Simulation summary

With r²SCAN, we obtain for triclinic Pd13B2 (space group No. 2) a density ρ of 11.01 g/cm³, an E_compound − E_competing phases of 17 meV atom⁻¹, an E_coh of 4.54 eV/atom and a total DOS at the Fermi energy of 0.72 per eV per atom. Calculations on tetragonal CrAl3 (space group No. 139) with r²SCAN yield a cell volume per atom of 14.7 Å^3/atom. Calculations on orthorhombic Ta3Al(010) (space group No. 63) with r²SCAN yield a surface energy γ of 2.37 J/m². With r2SCAN0, we obtain for Al9Si2O16(BO3) (space group Pmn21) a static k value of 6.4. With r2SCAN+D4, we obtain for orthorhombic Nb2SbS10 (space group No. 18) a shear modulus G of 7 GPa and a Young's modulus of 18 GPa. With r²SCAN, we obtain for YTaRu2 (space group P4/mmm) a magnetic moment per atom of 0.00 Bohr magnetons per atom. With r²SCAN, we obtain for monoclinic Pb2ScSbO6(111) (space group No. 15) a surface energy γ of 0.89 J/m². With r²SCAN, we obtain for tetragonal Lu2PtN2 (space group No. 139) a density ρ of 13.63 g/cm³, an E_compound − E_competing phases of 25 meV atom⁻¹, an E_coh of 6.44 eV/atom and a total DOS at the Fermi energy of 0.10 per eV per atom. With r2SCANh, we obtain for orthorhombic LaRhO3 (space group No. 62) a magnetic moment per atom of 0.00 Bohr magnetons per atom. Calculations on orthorhombic VFe14Al (space group No. 65) with r²SCAN yield a density ρ of 7.49 g/cm³, an E_compound − E_competing phases of 16 meV atom⁻¹, an E_coh of 4.67 eV/atom and a total DOS at the Fermi energy of 0.54 per eV per atom. With r²SCAN, we obtain for rhombohedral Gd3Ir7B2 (space group No. 166) a maximum on-site magnetic moment of 7.11 μB, a magnetic polarization J of 1.31 T, an abs(P(E_F)) of 2 % and an energy of the lowest non-ferromagnetic order relative to the ferromagnetic state of 8 meV per magnetic atom. With r2SCAN+rVV10, we obtain for orthorhombic BaCaMgAs2 (space group No. 36) a heat of formation of -1.32 eV/atom. Calculations on dolomite (CaMg(CO3)2) with r²SCAN yield a compression modulus of 99 GPa. When it is measured, the bulk modulus is 94.9 GPa (dolomite, single crystal, 298 K, adiabatic). With r2SCAN+U, we obtain for Mg30MnCrO32 (space group P4/mmm) a Λ_50 (r2SCAN+U phonon BTE, 300 K) of 321.8 nm and a Γ_4ph/Γ_total of heat-carrying phonons at 300 K (r2SCAN+U, BTE) of 3.5 %. Calculations on hexagonal KRh6B4 (space group No. 191) with r²SCAN yield a magnetic moment per atom of 0.00 Bohr magnetons per atom. Calculations on tetragonal ordered ZnTe0.2Se0.8 (space group No. 82) (temperature: 300) with Boltzmann equation in r2SCAN yield an average κ_L at 300 K (BTE, r2SCAN) of 12.58 W/(m K), a κ_lat along the lowest-conductivity axis (T = 300 K, r²SCAN) of 12.1 W/(m K), a lattice thermal conductivity anisotropy ratio κ_max/κ_min at 300 K (BTE, r2SCAN) of 1.07, an average frequency-normalised phonon linewidth at 300 K (Boltzmann transport, r2SCAN) of 0.95 % and a relative coherence contribution to the lattice thermal conductivity at 300 K (BTE, r2SCAN) of 1.39 %. Calculations on monoclinic CaLaFeSnO6 (space group No. 7) with r2SCAN+U yield a Λ_50 (r2SCAN+U phonon BTE, 300 K) of 49.5 nm and a Γ_4ph/Γ_total of heat-carrying phonons at 300 K (r2SCAN+U, BTE) of 6.7 %. With r²SCAN, we obtain for Y2TeSe2 (space group Immm) (temperature: 600, carriers: holes, doping: 19) a hole mobility μ_h at 600 K along the second-highest-mobility axis (AMSET) of 9 cm²/(V s), a Fröhlich scattering fraction for holes in the impurity-free crystal at 600 K of 98 %, a polar optical phonon scattering rate of holes in the pure crystal at 600 K of 285.1 per ps, a hole mobility at p = 10¹⁹ cm⁻³ and 600 K (AMSET) of 8 cm²/(V s), an AMSET-predicted p-type electrical conductivity at a carrier density of 10¹⁹ cm⁻³ and T = 600 K of 13 S/cm and a peak thermoelectric power factor (PF) for holes along the most favorable axis calculated with AMSET at 600 K of 8.4 μW/(cm K²). Calculations on PbSeO4 (space group P21/c) with r²SCAN yield a compression modulus of 57 GPa. Calculations on tetragonal In2SnTe(110) (space group No. 122) with r2SCAN+rVV10 yield a surface energy γ of 0.48 J/m². Calculations on rhombohedral Bi2TeS2 (space group No. 160) with r2SCAN+rVV10 yield a static k value of 63.3. Calculations on cubic RuSb12O20 (space group No. 197) with HSE yield a theoretical smallest direct gap of 2.23 eV. With HSE, we obtain for trigonal CaZn2As2 (space group No. 164) a N_v*K* for holes (HSE06) of 0.9, a smallest principal hole effective mass (HSE06) of 0.30 m_e, a maximum effective mass of holes over all directions with the HSE06 hybrid functional of 0.50 m_e, a min[E_VB1(k) − E_VB2(k)] for the top two valence bands near the VBM (HSE06) of 0.05 eV, an assured HSE06 complexity factor for holes of 0.9 and an assured hole density-of-states effective mass (HSE06) of 0.33 m_e. Calculations on cubic Fe7Co(111) (space group No. 229) with r²SCAN yield a surface energy γ of 2.81 J/m². With r²SCAN, we obtain for cubic Mg3Ru2 (space group No. 213) a current spin polarization P (majority minus minority) of 0.00 %, a lowest Drude plasma frequency in any crystal direction of 2.13 eV, a largest principal plasma frequency of 2.13 eV, a ρλ figure of merit of 32.1 10⁻¹⁶ Ω m², a (ρλ)_min (best transport axis) of 32.1 10⁻¹⁶ Ω m² and a product of bulk resistivity and mean free path along the least favourable axis of 32.1 10⁻¹⁶ Ω m². With r²SCAN, we obtain for CaAgAs (space group P-62m) a width of the photon-energy interval showing hyperbolic behaviour of 0.00 eV, a chroma in the L*a*b* color space of 8, a CIELAB lightness of 69, a CIELAB a* of -1, a b* color value (+ yellow, − blue) of -8 and a fraction of incident solar radiation absorbed by a flat surface of 61 %. With HSE, we obtain for tetragonal NdOCl (space group No. 129) (remark: 4f levels left out) a theoretical E_gap of 6.15 eV. Experimentally, NdOCl (P4/nmm) has a band gap of 4.57 eV (nanostructure). Calculations on orthorhombic Ag2GeO3 (space group No. 19) with r²SCAN yield an optical dielectric constant of 5.43, a frequency of the lowest Γ-point optical mode of 38 1/cm and a maximum zone-center phonon frequency with LO-TO splitting of 802 1/cm. With r²SCAN, we obtain for tetragonal ordered Hf0.2Zr0.8C (space group No. 87) a magnetic moment per atom of 0.00 Bohr magnetons per atom. Calculations on cubic W2Fe21B6 (space group No. 225) with r²SCAN yield a heat of formation of -0.11 eV/atom. With r²SCAN, we obtain for spinel CdCr2S4 (space group Fd-3m) a shear modulus G of 34 GPa and a Young's modulus of 92 GPa. Calculations on KSnO2 (space group P-1) with r2SCAN+rVV10 yield a magnetic moment per atom of 0.00 Bohr magnetons per atom.